Calculated properties

We ran r2SCAN+U on MgCrP₂O₇ (space group P2₁/c) and found that its atomic volume is 11.5 Å³/atom.
When ScAgIn (space group P6̄2m) is calculated with DFT-r2SCAN, the atomic volume is 20.6 Å³/atom.
We ran DFT-r2SCAN on Ca₂Nb₃O₈ (space group C2/m) and found that its atomic volume is 13.3 Å³/atom.
When Rb₂CdZn₂S₄ (space group C2/m) is calculated with r2SCAN+rVV10, the atomic volume is 23.9 Å³/atom.
Experiment gives CoC2O4·2H2O (C2/c) a volume of 9.56 Å³/atom (298 K, diffraction). When alpha-CoC₂O₄·2H₂O is calculated with r2SCAN+U+rVV10, the atomic volume is 8.9 Å³/atom.
Experiment gives Y3Si2O8Cl (Pnma) a volume of 13.45 Å³/atom (diffraction). We ran DFT-r2SCAN on Y₃Si₂O₈Cl (space group Pnma) and found that its atomic volume is 13.4 Å³/atom.
We ran DFT-r2SCAN on Li₃PuTi₂S₆ (space group C2/m) and found that its atomic volume is 18.0 Å³/atom.
We ran DFT-r2SCAN on Sc₅CoCu₄ (space group P4/mmm) and found that its atomic volume is 16.7 Å³/atom.
We ran r2SCAN+rVV10 on C₁₃H₁₄BrNO₂S₂ (space group P1̄) and found that its atomic volume is 10.6 Å³/atom.
We ran DFT-r2SCAN on NaBiHgF₆ (space group P3) and found that its atomic volume is 13.0 Å³/atom.
When Ba2CaCoFe2F14 (space group C2/c) is calculated with r2SCAN+U, the atomic volume is 13.6 Å³/atom.
When YPuAs2 (space group R-3m) is calculated with DFT-r2SCAN, the atomic volume is 25.6 Å³/atom.
When Rb₂CrAgH₆ (space group P3̄m1) is calculated with DFT-r2SCAN, the atomic volume is 16.5 Å³/atom.
Experimentally, YbAu (Pm-3m) has a volume of 23.02 Å³/atom (diffraction). We ran DFT-r2SCAN on B2 YbAu and found that its atomic volume is 22.6 Å³/atom.
When Pd₆BiTe (space group P4/mmm) is calculated with DFT-r2SCAN, the atomic volume is 17.1 Å³/atom.
We ran DFT-r2SCAN on In₂GaSn₃ (space group C2/m) and found that its atomic volume is 26.6 Å³/atom.
When RuRhPdPt (space group P4mm) is calculated with DFT-r2SCAN, the atomic volume is 14.3 Å³/atom.
We ran r2SCAN+U on NiFe₃Sn₂(PO₄)₆ (space group R3) and found that its atomic volume is 12.2 Å³/atom.
When ScMg₂In (space group Cmcm) is calculated with DFT-r2SCAN, the atomic volume is 21.9 Å³/atom.
When NaTl2NpCl8 (space group P2/m) is calculated with r2SCAN+rVV10, the atomic volume is 30.6 Å³/atom.
When Y₂RhIr₃P₄ (space group P4̄m2) is calculated with DFT-r2SCAN, the atomic volume is 16.1 Å³/atom.
When Cs2Ag2SrI6 (space group C2/m) is calculated with r2SCAN+rVV10, the atomic volume is 45.2 Å³/atom.
We ran DFT-r2SCAN on V₆CrGe (space group Pm3̄) and found that its atomic volume is 13.2 Å³/atom.
When UCr₅P₃ (space group P2₁/m) is calculated with DFT-r2SCAN, the atomic volume is 14.3 Å³/atom.
We ran DFT-r2SCAN on Sc₂Ni₃PtGa₂ (space group P3m1) and found that its atomic volume is 15.0 Å³/atom.
We ran DFT-r2SCAN on Ti₂Ir₅ZnB₂ (space group P4/mbm) and found that its atomic volume is 12.8 Å³/atom.
We ran r2SCAN+rVV10 on C₆H₂₀N₃O₈P (space group P2₁) and found that its atomic volume is 8.2 Å³/atom.
In experiments on CaMgSi2O6 (C2/c), the volume is 10.98 Å³/atom (diffraction). When diopside (calcium magnesium metasilicate) (space group C2/c) is calculated with DFT-r2SCAN, the atomic volume is 11.0 Å³/atom.
We ran DFT-r2SCAN on PmGaTeO₆ (space group P3̄1c) and found that its atomic volume is 12.9 Å³/atom.
We ran r2SCAN+U+rVV10 on In₂GaTiBr₆ (space group P1̄) and found that its atomic volume is 31.4 Å³/atom.
When YMgCuZn (space group F4̄3m) is calculated with DFT-r2SCAN, the atomic volume is 18.8 Å³/atom.
We ran DFT-r2SCAN on Sc₄CO (space group Imma) and found that its atomic volume is 16.3 Å³/atom.